Simulation summary

According to revPBE+D3(BJ), Al1 In1 O3 (space group #8) has a computed widest gap near the Fermi level of 2.145 eV and a computed gap between filled and empty levels of 2.145 eV.
According to HSE06@PBE, a neutral S interstitial in orthorhombic InS (space group Pnnm) (32-atom cell) (remark: doubtful: the k-points may have missed a band edge, or a crossing of bands) has a computed widest gap near the Fermi level of 1.939 eV and a computed gap between filled and empty levels of 1.939 eV. In the lab, undoped InS (orthorhombic, Pnnm) shows a band gap of 1.9 eV.
According to LDA, an arsenic-for-phosphorus substitution in C1 Na2 O7 P1 Sc1 (space group #11) (1 in every 4 substituted) has a computed widest gap near the Fermi level of 3.778 eV and a computed gap between filled and empty levels of 3.778 eV.
According to LDA, Bi2Te2Se (space group R3m) has a computed widest gap near the Fermi level of 0.280 eV and a computed gap between filled and empty levels of 0.280 eV. When Bi2Te2Se (R-3m) is measured, the band gap is 0.3 eV.
At the GGA-PBE level, the neutral lithium vacancy in tetragonal lithium indium oxide (biaxially strained by +1.2% in the (001) plane, cell of 32 atoms) shows a computed widest gap near the Fermi level of 1.834 eV and a computed gap between filled and empty levels of 0.000 eV. Measurements on undoped LiInO2 (tetragonal, I41/amd) find a band gap of 4.0 eV (powder, UV-vis diffuse reflectance).
According to HSE06, a two-dimensional structure of Mo1 S1 Se1 has a computed widest gap near the Fermi level of 1.954 eV and a computed gap between filled and empty levels of 1.954 eV.
According to HSE03, C4 Si3 Ti1 (space group #156) has a computed widest gap near the Fermi level of 1.644 eV and a computed gap between filled and empty levels of 1.644 eV.
According to LDA, N8 Si3 Zr3 (space group #146) has a computed widest gap near the Fermi level of 2.337 eV and a computed gap between filled and empty levels of 2.337 eV.